With PET-OMAD-S (machine-learned potential), we obtain for Sr6CN2Se (space group P4/mmm) (remark: without LO-TO splitting) a maximum zone-center phonon frequency (no LO-TO splitting) of 488 cm⁻¹.
With DFT-PBE, we obtain for Cd$_{2}$SeTe (space group P3m1, trigonal) (remark: without LO-TO splitting) a maximum zone-center phonon frequency (no LO-TO splitting) of 164 cm⁻¹.
Calculations on HfSnGe2O8 (space group Cmmm) with DFT-PBEsol (remark: without LO-TO splitting) yield a maximum zone-center phonon frequency (no LO-TO splitting) of 796 cm⁻¹.
Calculations on Ge$_{3}$Si (space group R3m, rhombohedral) ((0001) biaxial strain, ε = -2.25%) with DFT (LDA) (remark: without LO-TO splitting) yield a maximum zone-center phonon frequency (no LO-TO splitting) of 420 cm⁻¹.
With DFT-PBE, we obtain for Cu2ScAlO4 (space group P-3m1) (remark: without LO-TO splitting) a maximum zone-center phonon frequency (no LO-TO splitting) of 732 cm⁻¹.
With DFT-PBEsol, we obtain for hexagonal close-packed Al (remark: without LO-TO splitting) a maximum zone-center phonon frequency (no LO-TO splitting) of 322 cm⁻¹.
Calculations on W2SSeTe2 (space group P3m1, #156) with r2SCAN+D3(BJ) (remark: without LO-TO splitting) yield a maximum zone-center phonon frequency (no LO-TO splitting) of 395 cm⁻¹.
Calculations on beta-Si$_{3}$N$_{4}$ (space group P6$_{3}$/m, hexagonal) (P = 5 GPa) with DFT-r2SCAN (remark: without LO-TO splitting) yield a maximum zone-center phonon frequency (no LO-TO splitting) of 1092 cm⁻¹. Experimentally, Si3N4 (P63/m) at ambient pressure has a highest zone-centre phonon of 1047 cm⁻¹ (Raman).